DFT results

Task: estimate the r2SCAN meta-GGA result for rhombohedral Pb₂NI (R-3m).
Answer: computed bandgap 0.0 eV

Task: estimate the r2SCAN meta-GGA result for monoclinic AgNi₂Al₃ (P2/m).
Answer: near-Fermi-level density of states (DOS, window half-width ≈ 0.2 eV) 0.297 states/eV per atom

Task: estimate the SevenNet-l3i5 (machine-learned potential) result for rhombohedral ScBi₂MnO₆ (R3).
Answer: frequency of the lowest Γ-point optical mode (negative values denote imaginary frequencies) -245.5 cm⁻¹

Q: What does DFT-LDA give for Pb2InNbO6 (Amm2)?
A: The volume per atom is 14 Å³ per atom.

Task: estimate the vdW-DF-cx result for tetragonal HfZrNbN₃ (I4mm) ((001) biaxial strain, ε = +1.6%).
Answer: near-Fermi-level density of states (DOS, window half-width ≈ 0.2 eV) 0.370 states/eV per atom

Q: What does GLLB-SC give for orthorhombic ordered SrZr₀.₅Ti₀.₅O₃ (Pmm2) (at 8 GPa)?
A: The computed bandgap is 4.5 eV.

Task: estimate the GGA-PBEsol result for NbVO4 (Cmmm) (+1.5% biaxial strain in the (001) plane) (remark: not the ground state).
Answer: max. atomic spin moment m_s 0.993 μB, strain energy 5.082 meV per atom and average of the two in-plane principal stresses (tension taken as positive) 4.986 GPa

Task: estimate the GGA-PBE result for cubic SrTaO₃ (Pm-3m) (using the BaTaO₃ cell parameters).
Answer: K_0 150 GPa

Q: What does GGA-PBEsol give for trigonal Ge₅Si (P-3m1) (remark: without LO-TO splitting)?
A: The highest optical phonon frequency at Γ is 386 cm⁻¹.

Experimentally, Nb (Im-3m) has a volume of 18.07 Å³/atom (diffraction).
Task: estimate the DFT-LDA result for Nb (I4/mmm).
Answer: volume per atom 17 Å³ per atom

Q: What does r2SCAN meta-GGA give for monoclinic TiNb₂TaC₄ (P2/m)?
A: The computed bandgap is 0.0 eV.

Task: estimate the MACE-MPA-0 (machine-learned potential) result for orthorhombic Ti₄CN₃ (Pmmm) ((001) plane strained biaxially by +4.5%, remaining dimensions unchanged).
Answer: strain energy 73.71 meV per atom and average of the two in-plane principal stresses (tension taken as positive) 24.22 GPa

Task: estimate the GW (G0W0@PBE) result for tetragonal ordered PbZr₀.₅Ti₀.₅O₃ (P4mm) ((100) biaxial strain, ε = -3%).
Answer: computed lowest direct bandgap 3.418 eV

Q: What does DFT-LDA give for chernovite-(Y) (yttrium arsenate)?
A: The heat of formation is -2.6 eV per atom.

Experimentally, NiSi (Pnma) at ambient pressure has a volume of 12.15 Å³/atom (diffraction).
Q: What does GGA-PBEsol give for MnP-type NiSi (Pnma) (at 1.5 GPa)?
A: The volume per atom is 12 Å³ per atom.

As measured, unstrained CdS (P63mc) has a band gap of 2.45 eV (298 K).
Q: What does WC give for hexagonal cadmium sulphide (CdS) (P6₃/mmc) (-1% axial strain in the [11-20] direction)?
A: The computed bandgap is 0.6 eV.

Q: What does SCAN give for tetragonal Mn₆ZnSnC₂ (P4/mmm) (remark: doubtful: it includes the strain energy of another functional's geometry)?
A: The heat of formation is 0.1 eV per atom.

Q: What does DFT-LDA give for Cs2Al2Br3F3 (R3m)?
A: The ρ_calc is 4.184 g/cc, the mean NN distance is 2.419 Å, the unit-cell edge length a is 7.166 Å, the lattice parameter c is 16.50 Å and the average Al-site bond length (3 nearest neighbors) is 2.249 Å.

Task: estimate the GGA-PBE result for NaLi2CuTiSe4 (P-42m) (at 4 GPa).
Answer: volume per atom 22 Å³ per atom

Task: estimate the GGA-PBEsol result for trigonal BeCo₃O₄ (P3m1) (using the BeMg₃O₄ cell parameters).
Answer: mean NN distance 1.844 Å and average Co-site bond length (4 nearest neighbors) 1.944 Å

Q: What does RPBE give for hexagonal NbSiC₂ (P6₃mc)?
A: The near-Fermi-level density of states (DOS, window half-width ≈ 0.2 eV) is 0.409 states/eV per atom.

Task: estimate the GGA-PBE result for monoclinic Ag₆S₂HCl (C2).
Answer: computed lowest direct bandgap 1.418 eV

Q: What does GGA-PBE give for trigonal GaAl₅PAs₅ (P3m1) ((0001) plane strained biaxially by -2.25%, remaining dimensions unchanged)?
A: The mean NN distance is 2.587 Å, the shortest P–X distance (X in the first shell) is 2.539 Å and the longest P–X distance (X = first-shell neighbor) is 2.545 Å.

Experiment gives Ga2SeTe2 (defect zincblende, vacancies without long-range order, F-43m) a band gap of 1.27 eV (optical transmission and reflectance).
Q: What does r²SCAN+D3(BJ) give for rhombohedral Ga₂SeTe₂ (R-3m)?
A: The computed bandgap is 0.0 eV.

Q: What does r2SCAN meta-GGA give for MgSnBi2 (R3m) (remark: doubtful)?
A: The near-Fermi-level density of states (DOS, window half-width ≈ 0.2 eV) is 0.140 states/eV per atom.

Task: estimate the MACE-MPA-0 (machine-learned potential) result for hexagonal ordered CrSe₀.₅Te₀.₅ (P-6m2).
Answer: heat of formation -0.1 eV per atom

When unstrained SrF2 (fluorite, Fm-3m) is measured, the density is 4.24 g/cm³.
Q: What does GGA-PBE give for cubic SrF2 (Fm-3m) (+1% biaxial strain in the (001) plane)?
A: The ρ_calc is 4.117 g/cc, the mean NN distance is 2.544 Å, the shortest F–X distance (X in the first shell) is 2.544 Å, the longest F–X distance (X = first-shell neighbor) is 2.544 Å and the out-of-plane strain normal to (001) is -0.659 %.

When unstrained ZrC (NaCl type, Fm-3m) is measured, the Debye temperature is 649 K (calorimetric).
Q: What does SevenNet-l3i5 (machine-learned potential) give for cubic zirconium monocarbide (ZrC) (Fm-3m) (using the TiC cell parameters)?
A: The aggregate compressional wave velocity V_P is 10.51 km s⁻¹, the polycrystalline transverse sound velocity is 5.560 km s⁻¹ and the Θ_D (elastic) is 853.7 K.

Q: What does GGA-PBE give for Ti2CO2 (I-4m2) (at 8 GPa)?
A: The volume per atom is 12 Å³ per atom.

Task: estimate the r²SCAN+rVV10 result for trigonal SnPtS₄ (P-3m1).
Answer: harmonic mean of the directional hole effective masses 0.977 m_e

Q: What does PBE+D3(BJ) give for tetragonal ordered AlAs₀.₂₅Sb₀.₇₅ (I-42m) ((001) biaxial strain, ε = -2.4%)?
A: The computed lowest direct bandgap is 1.122 eV.

Q: What does r²SCAN+rVV10 give for HfCrN2 (P-6m2) (remark: doubtful: it includes the strain energy of another functional's geometry)?
A: The heat of formation is -1.1 eV per atom.